Q: What does r2SCAN give for rock-salt PbTe (Fm-3m)?
A: The volume is 34.9 Å³/atom.
Experimentally, it has a volume of 33.90 Å³/atom (diffraction).

Task: estimate the HSEsol result for orthorhombic InLiMg3O5 (Cmcm).
Answer: volume 9.6 Å³/atom

Task: estimate the PBE0 result for monoclinic C3Tc2Zr2 (C2/m).
Answer: volume 12.5 Å³/atom

Task: estimate the r2SCAN+rVV10 result for rhombohedral Bi3Li4SbSe8 (R-3m).
Answer: volume 23.7 Å³/atom

Q: What does r2SCAN give for orthorhombic Cd4Co2Ir9Ta3 (Cmmm)?
A: The volume is 15.5 Å³/atom.

Q: What does HSE06 give for trigonal Ge7S3 (P-3)?
A: The volume is 25.3 Å³/atom.

Task: estimate the r2SCAN result for tetragonal AlFe6Ge (P4/mmm).
Answer: volume 12.1 Å³/atom

Q: What does r2SCAN give for tetragonal CuLi2S4Sb (I-42m)?
A: The volume is 20.6 Å³/atom.

Q: What does r2SCAN give for tetragonal AlB4Ba2ClO9 (P42nm)?
A: The volume is 14.8 Å³/atom.

Task: estimate the r2SCAN result for tetragonal S4V5 (I4/m).
Answer: volume 14.8 Å³/atom
Experimentally, S4V5 (I4/m) has a volume of 14.47 Å³/atom (diffraction).

Task: estimate the r2SCAN result for trigonal AlB2BiO6 (P-31c).
Answer: volume 10.2 Å³/atom

Q: What does r2SCAN give for CoSc4AlNb6O24 (P-1)?
A: The volume is 11.1 Å³/atom.

Task: estimate the r2SCAN result for tetragonal CaCoSi (P4/nmm).
Answer: volume 19.1 Å³/atom

Task: estimate the r2SCAN result for rhombohedral Ca5Ga7Ni6Rh6 (R-3m).
Answer: volume 16.2 Å³/atom

Q: What does r2SCAN give for Hf35TlSn3GeC28Sb10 (P3)?
A: The volume is 16.8 Å³/atom.

Q: What does r2SCAN+rVV10 give for trigonal Dy2H2N (P-3m1)?
A: The volume is 12.5 Å³/atom.

Q: What does r2SCAN give for cubic perovskite SrNbO3 (Pm-3m)?
A: The volume is 13.2 Å³/atom.
Experiment gives SrNbO3 (Pnma) a volume of 13.07 Å³/atom (diffraction).

Q: What does r2SCAN give for orthorhombic BaCu4SSe2 (Cmcm)?
A: The volume is 19.4 Å³/atom.

Task: estimate the r2SCAN+rVV10 result for tetragonal BiMgO6Ta (P42nm).
Answer: volume 12.0 Å³/atom

Q: What does r2SCAN+rVV10 give for triclinic CsF2NbO5W (P1)?
A: The volume is 16.1 Å³/atom.

Task: estimate the r2SCAN result for trigonal Cu6H2NiOs6Ru3Zn2 (P3m1).
Answer: volume 12.1 Å³/atom

Task: estimate the r2SCAN result for orthorhombic magnesium tin nitride.
Answer: volume 13.9 Å³/atom

Task: estimate the r2SCAN result for hexagonal BrN3Sc4 (P63/mmc).
Answer: volume 13.6 Å³/atom

Q: What does r2SCAN give for tetragonal CaMn2Na2O12SiV2 (I41/acd)?
A: The volume is 11.3 Å³/atom.